compound & symmetry & case & method & remark & V/N [Å^3/atom] & lab value \\
\hline
NiCuAl2 & P2/m & - & PBE & - & 13.1 & - \\
Ge$_5$Si$_3$ & #25 & uniaxial strain ε = +1.5% along [100] & GFN1-xTB (tight binding) & - & 23.6 & - \\
PbAu$_2$ & #227 & (110) in-plane biaxial strain of +3.6% & SevenNet-0 (machine-learned potential) & - & 22.9 & unstrained PbAu2 (Fd-3m): volume = 20.75 Å³/atom (diffraction) \\
AlIn$_2$As$_2$Sb & #44 & - & PET-OMat-S (machine-learned potential) & - & 29.7 & - \\
B$_4$Sb$_3$P & #215 & - & PBEsol & - & 16.1 & - \\
AlGa$_3$B$_2$N$_6$ & #8 & under an applied pressure of 12 GPa & PBEsol & - & 8.9 & - \\
fluorite-type Ga$_2$Pt & - & - & WC & - & 17.3 & volume = 17.21 Å³/atom (diffraction) \\
gamma-CuTi & #129 & (100) in-plane biaxial strain of +0.5% & EAM (force field) & - & 14.9 & unstrained CuTi (P4/nmm): volume = 14.22 Å³/atom (diffraction) \\
alpha-sodium aluminate & #166 & - & PBEsol & - & 9.5 & - \\
Zn2SeTe & Pm & Pm order with 56% unlike pairs & PBEsol & - & 24.9 & - \\
TiNbO$_4$ & #65 & - & PET-OMat-S (machine-learned potential) & - & 11.5 & - \\
TiVSi$_2$ & #65 & uniaxial strain ε = +3% along [001] & PBEsol & - & 13.4 & - \\
β1-divanadium hydride & - & (001) in-plane biaxial strain of +3% & PBE & - & 10.0 & - \\
Co$_4$GeSi & #187 & - & PBE & - & 11.1 & - \\
Ge$_2$As$_2$Te$_5$ & #156 & P3m1 chemical order, 14% hetero-pairs & rev-vdW-DF2 & - & 27.7 & - \\
NiCoNa$_2$O$_4$ & #164 & (0001) in-plane biaxial strain of -1.6% & CHGNet 0.3.0 (machine-learned potential) & - & 10.3 & - \\
FePI & Pmn21 & +2% uniaxial strain along [010] & MACE-MPA-0 (machine-learned potential) & doubtful: it relaxed to a cell whose proportions differ from the given one's by over 8% & 19.7 & - \\
AlGaYN$_3$ & #44 & - & PBE & - & 11.2 & - \\
CuPt-type Ga$_2$AsSb & - & under an applied pressure of 1.5 GPa & PBE & - & 26.2 & - \\
zinc-blende SiGe & F-43m & -1.5% biaxial strain in the (001) plane & r2SCAN & - & 20.9 & - \\
GeSi$_3$O$_8$ & #5 & uniaxial strain ε = -1% along [010] & RPBE & - & 15.7 & - \\
Ba$_8$Sb$_2$AsP & #38 & - & PBE & - & 41.4 & - \\
NiTi$_7$Si$_8$ & #6 & (001) in-plane biaxial strain of -1.2% & PBEsol & - & 14.0 & - \\
GeSiO$_4$ & #5 & under an applied pressure of 12 GPa & LDA & - & 11.2 & - \\